Simulation summary

Bi2AsS2 (space group C2/m) | r2SCAN+rVV10 | gap slope with pressure: -54.4 meV/GPa | calculated gap slope with log volume: 2.02 eV | calculated least direct gap slope with log volume: 1.75 eV | hydrostatic bulk modulus: 37.2 GPa
dicalcium silicate (space group P2_1/m) | r2SCAN meta-GGA | gap slope with pressure: 31.5 meV/GPa | calculated gap slope with log volume: -3.22 eV | calculated least direct gap slope with log volume: -3.22 eV | hydrostatic bulk modulus: 102 GPa; vs lab value: Ca2SiO4 (P21/c): bulk modulus = 103 GPa (powder)
W2AgO2F9 (space group P2/c) | r2SCAN+rVV10 | gap slope with pressure: -61.8 meV/GPa | calculated gap slope with log volume: 1.49 eV | calculated least direct gap slope with log volume: 1.49 eV | hydrostatic bulk modulus: 24.1 GPa
lithium sodalite (Al3Li4Si3O12Cl) | r2SCAN meta-GGA | gap slope with pressure: 102 meV/GPa | calculated gap slope with log volume: -5.96 eV | calculated least direct gap slope with log volume: -5.96 eV | hydrostatic bulk modulus: 58.7 GPa
CuBaBS3 (space group C2/m) | r2SCAN meta-GGA | gap slope with pressure: -67.0 meV/GPa | calculated gap slope with log volume: 2.08 eV | calculated least direct gap slope with log volume: 1.36 eV | hydrostatic bulk modulus: 31.0 GPa
SnCaN2 (space group Pna2_1) | r2SCAN meta-GGA | gap slope with pressure: 24.0 meV/GPa | calculated gap slope with log volume: -2.26 eV | calculated least direct gap slope with log volume: -2.26 eV | hydrostatic bulk modulus: 93.9 GPa
RbCeMnSe3 (space group Cmcm) | r2SCAN+rVV10 | gap slope with pressure: -86.8 meV/GPa | calculated gap slope with log volume: 1.99 eV | calculated least direct gap slope with log volume: 1.97 eV | log moment slope with log volume: 0.06 | hydrostatic bulk modulus: 23.0 GPa
AlFeMg30O32 (space group P4/mmm) | r2SCAN+U | gap slope with pressure: 45.0 meV/GPa | calculated gap slope with log volume: -7.53 eV | hydrostatic bulk modulus: 167 GPa